DFT results

When MgB2 (P6/mmm) is measured, the formation enthalpy is -13.3 kcal/mol, or -0.192 eV/atom (298 K). Calculations on AlB2-type MgB2 [P6/mmm] with r2SCAN yield a formation energy of -0.19 eV/atom.

Calculations on Mo$_{3}$Cd [Pm-3n] with BLYP (remark: doubtful: it includes the strain energy of another functional's geometry) yield a formation energy of 0.43 eV/atom.

With r2SCAN+D3(BJ), we obtain for α-silver gallium oxide a formation energy of -1.44 eV/atom.

With PBEsol, we obtain for rhombohedral RbCsKCu3P2 [R3m] (1/1 superlattice) a formation energy of -0.28 eV/atom.

Calculations on Rb$_{2}$InGaAs$_{2}$H$_{2}$ [P3m1] (m/n superlattice, m = 3, n = 3) with HSE06 yield a formation energy of -0.41 eV/atom.

Calculations on VAg$_{2}$ [C2/m] with r2SCAN yield a formation energy of 0.37 eV/atom.

Calculations on Ca6SeTeS4 [C2] with BLYP (remark: doubtful: it includes the strain energy of another functional's geometry) yield a formation energy of -2.13 eV/atom.

With PBEsol, we obtain for Hf2Zr2RuRh3 [Amm2] (1 + 1 superlattice) a formation energy of -0.78 eV/atom.

Calculations on CsRbHfF$_{4}$Br$_{2}$ [Cm] (m/n superlattice, m = 1, n = 1) with PET-MAD-S 1.6+D3(BJ) (machine-learned potential) (remark: doubtful: it relaxed to a cell whose proportions differ from the given one's by over 8%) yield a formation energy of -3.18 eV/atom.

With PET-OMat-S (machine-learned potential), we obtain for LaZnAlGaGe [P4mm] (1 + 1 superlattice) a formation energy of -0.45 eV/atom.

With r2SCAN, we obtain for Sc$_{3}$CuPt [P2/m] (m/n superlattice, m = 1, n = 1) a formation energy of -0.64 eV/atom.

Calculations on TaWN [P4/nmm] with PBEsol yield a formation energy of -0.85 eV/atom.

In the lab, Y2O3 (Ia-3) shows a formation enthalpy of -1900 kJ/mol (298 K). Calculations on A-type Y2O3 [P-3m1] with SevenNet-0 (machine-learned potential) yield a formation energy of -3.52 eV/atom.

In the lab, AuAl (phase not stated) shows a formation enthalpy of -77.4 kJ/mol (assumed ordered). Calculations on AuAl [P21/m] with SCAN (remark: doubtful: it includes the strain energy of another functional's geometry) yield a formation energy of -0.63 eV/atom.

With HSE06, we obtain for Ti$_{2}$Ta$_{2}$NbWCo$_{2}$ [P-4m2] (m/n superlattice, m = 1, n = 1) a formation energy of 0.05 eV/atom.

Calculations on YScC$_{3}$N$_{6}$ [P2$_{1}$/m] (m/n superlattice, m = 2, n = 2) with PET-OMAD-S (machine-learned potential) yield a formation energy of -0.81 eV/atom.

Calculations on NbZnCd$_{2}$ [P4/mmm] with PET-OMat-S (machine-learned potential) yield a formation energy of 0.08 eV/atom.

With MACE-MPA-0 (machine-learned potential), we obtain for NbMo2Co3 [P-6m2] a formation energy of 0.25 eV/atom.

Calculations on CaAuZn [Pnma] with HSE06 yield a formation energy of -0.60 eV/atom.

With r2SCAN-L, we obtain for BaHgGe [P6$_{3}$/mmc] (remark: doubtful: it includes the strain energy of another functional's geometry) a formation energy of -0.55 eV/atom.

Calculations on Ti3Ag3Pt2 [R-3m] (1 + 1 superlattice) with PET-MAD-S 1.6 (machine-learned potential) yield a formation energy of -0.25 eV/atom.

With r2SCAN, we obtain for AgAuC2O6 [R32] (2 + 2 superlattice) a formation energy of -0.80 eV/atom.

Calculations on TaTiSi$_{2}$ [Pmc2$_{1}$] (m/n superlattice, m = 2, n = 2) with SCAN (remark: doubtful: it includes the strain energy of another functional's geometry) yield a formation energy of -0.58 eV/atom.

Calculations on CoPt3 [Pm-3m] with r2SCAN yield a formation energy of -0.15 eV/atom.

Calculations on MgHgS$_{2}$ [I-42d] with r2SCAN yield a formation energy of -0.92 eV/atom.

With LDA, we obtain for IrTeF [P3m1] (remark: doubtful: it includes the strain energy of another functional's geometry) a formation energy of -0.59 eV/atom.

When KAuCl4 (P21/c) is measured, the formation enthalpy is -1.052 eV/atom (isoperibol solution calorimetry). With HSE06, we obtain for KAuCl4 [C2/c] a formation energy of -0.97 eV/atom.

With HSE06, we obtain for Ir3PtCoNi [Pm] (1 + 1 superlattice) (remark: doubtful: it includes the strain energy of another functional's geometry) a formation energy of -0.02 eV/atom.

Calculations on BaTiS3 [Pm-3m] with r2SCAN yield a formation energy of -1.92 eV/atom.

With TM, we obtain for CaPbCu$_{4}$O$_{6}$ [P2$_{1}$/m] (m/n superlattice, m = 2, n = 2) (remark: doubtful: it includes the strain energy of another functional's geometry) a formation energy of -1.04 eV/atom.

Experiment gives CuAsS (Pnma) a formation enthalpy of -64.11 kJ/mol (298 K, EMF with Cu+ solid electrolyte). With HSE06, we obtain for lautite (CuAsS) (remark: doubtful: it includes the strain energy of another functional's geometry) a formation energy of -0.26 eV/atom.

Calculations on WV$_{4}$Al [F-43m] with LDA (remark: doubtful: it includes the strain energy of another functional's geometry) yield a formation energy of 0.02 eV/atom.